crystal  symmetry  system  theory  remark  result  measured
In2NAs  R3m, rhombohedral  (11-20) in-plane biaxial strain of -3%  PET-MAD-S 1.6 (machine-learned potential)  -  atomic volume 20.7 Å^3/atom  -
V2NbTa2C5  Imm2, orthorhombic  -  DFT (PBE)  -  mean density of states in a window of roughly ±0.2 eV centred on E_F 0.456 states/eV per atom  -
Ba2TiSnO6  Fm-3m, cubic  -  DFT (PBEsol)  -  low-frequency dielectric constant 30.9  -
NiCuAl2  P4/mmm, tetragonal  (110) in-plane biaxial strain of -4.5%  DFT-LDA  -  wavenumber of the lowest-lying optical phonon at the Brillouin zone centre (negative if imaginary) 148.2 cm-1  -
thiospinel tricobalt tetrasulfide  -  (001) in-plane biaxial strain of +1.5%  DFT (PBEsol)  without LO-TO splitting  highest optical phonon frequency at Γ 426 cm-1  Co3S4 (cubic thiospinel, Fd-3m): highest zone-centre phonon = 389 cm⁻¹ (film, Raman spectroscopy)
ordered Ba0.5Ca0.5AuSi  Pmm2, orthorhombic  -  DFT (PBE)  -  atomic volume 25.3 Å^3/atom  -
dimanganese phosphide (Mn2P)  P-62m, hexagonal  spin polarization neglected  DFT (PBEsol)  -  mean density of states in a window of roughly ±0.2 eV centred on E_F 1.120 states/eV per atom  -
CrCoBr4  Cmmm, orthorhombic  pressure: 6 GPa  DFT (PBEsol)  -  atomic volume 20.4 Å^3/atom  -
Cu2ZnSnSe4  I-42m  +1% biaxial strain in the (100) plane  DFT (PBE)  without LO-TO splitting  highest optical phonon frequency at Γ 211 cm-1  unstrained Cu2ZnSnSe4 (I-4): highest zone-centre phonon = 236 cm⁻¹ (powder, Raman)
ordered Mg0.5Zn0.5Sc2O4  F-43m, cubic  -  SevenNet-0+D3(BJ) (machine-learned potential)  -  isotropic shear modulus μ (Hill approximation) 61.71 GPa; Hill-averaged Young's modulus 162.3 GPa; elastic constant C11 208.7 GPa; elastic constant C12 115.2 GPa; elastic constant C44 74.30 GPa; Hill-averaged Poisson ratio 0.315  -
ordered BaHg0.5Mg0.5O2  P4/mmm, tetragonal  -  PET-OMat-S (machine-learned potential)  -  incompressibility 51 GPa  -
CdZn2HgSe2Te2  Cmm2  -  r2SCAN meta-GGA  -  atomic volume 28.8 Å^3/atom  -
fluorite-type zirconium dihydride  -  -  DFT-LDA  -  atomic volume 8.9 Å^3/atom  ZrH2 (I4/mmm): volume = 9.09 Å³/atom (diffraction)
CoAl3  Pm-3m, cubic  +1.2% strain applied along the [111] axis  EAM (force field)  without LO-TO splitting  highest optical phonon frequency at Γ 379 cm-1  -
ordered Sn0.1Si0.4Ge0.5  R3m, rhombohedral  (11-20) in-plane biaxial strain of -1%  MACE-MPA-0 (machine-learned potential)  -  E_strain 2.119 meV per atom; avg. in-plane stress (+ = tension) -1.484 GPa  -
Pb2SnTiO6  P4mm, tetragonal  -  DFT (PBEsol)  -  hole effective mass (harmonic mean over directions) 0.662 m_0  -
anti-NiAs-type niobium nitride  -  -  DFT (PBE)  doubtful  Fermi-surface average of v_F 4.525 10⁵ m/s  -
ordered W0.5Mo0.5S1.5Se0.5  P3m1, trigonal  (0001) in-plane biaxial strain of +1%  PBE+D3(BJ)  -  E_strain 2.856 meV per atom; avg. in-plane stress (+ = tension) 2.663 GPa  -
CuPt-ordered GaP0.5As0.5  -  (0001) in-plane biaxial strain of +2%  MACE-MPA-0 (machine-learned potential)  -  atomic volume 22.8 Å^3/atom  -
ordered In0.25Ga0.75P0.75As0.25  Cm, monoclinic  -  HSE06@PBE  -  calculated VBM–CBM gap 1.79 eV  -
HfSSe  P3m1, trigonal  -  HSE06@PBE  -  calculated VBM–CBM gap 1.13 eV  -
MnZnOS  P3m1, trigonal  -2.25% strain applied along the [0001] axis  LDA+U  -  magnetic moment per atom 1.25 μ_B/atom  -
ordered Ga0.5Al0.5P  P3m1, trigonal  -  GFN1-xTB (tight binding)  without LO-TO splitting  highest optical phonon frequency at Γ 370 cm-1  -
Al5P4As  I-4  -  r2SCAN meta-GGA  -  atomic volume 20.9 Å^3/atom  -
MnNiF4  Cmmm, orthorhombic  -  DFT (PBEsol)  not the ground state  magnetic moment per atom 1.16 μ_B/atom  -
WMoS4  R3m  +1.2% biaxial strain in the (0001) plane  DFT-LDA  -  conduction-band effective mass 0.64 m_0  -
TaNb4VN6  P-6, hexagonal  -  LAK  -  mean density of states in a window of roughly ±0.4 eV centred on E_F 0.180 states/eV per atom  -
cupric oxide (CuO)  P4_2/mmc, tetragonal  strained +3% in shear between [110] and [001]  PW91  -  mean density of states in a window of roughly ±0.2 eV centred on E_F 0.562 states/eV per atom; Fermi-surface average of v_F 2.917 10⁵ m/s  -
Co7Cu  C2/m, monoclinic  -  WC  -  mean density of states in a window of roughly ±0.2 eV centred on E_F 1.087 states/eV per atom; near-E_F spin polarization -71.93 %; maximum site-projected spin moment 1.667 μB  -
cubic perovskite cesium lead fluoride  -  -0.5% strain applied along the [111] axis  HSE06@PBE  -  calculated VBM–CBM gap 3.28 eV  -
zinc metasilicate (ZnSiO3)  Ibam, orthorhombic  (100) in-plane biaxial strain of -2%  DFT (PBEsol)  -  unit cell dimension a 9.332 Å; cell parameter along the b axis 10.70 Å; lattice parameter c 5.387 Å; mass per unit volume 3.494 g/cc; mean NN distance 1.690 Å; shortest Si–neighbor distance in the first coordination shell 1.628 Å  unstrained ZnSiO3 (ilmenite, R-3): density = 5.253 g/cm³ (X-ray density, powder X-ray diffraction)
ordered W0.25Mo0.75  P2/m, monoclinic  -  PW91  -  mean density of states in a window of roughly ±0.2 eV centred on E_F 0.581 states/eV per atom  -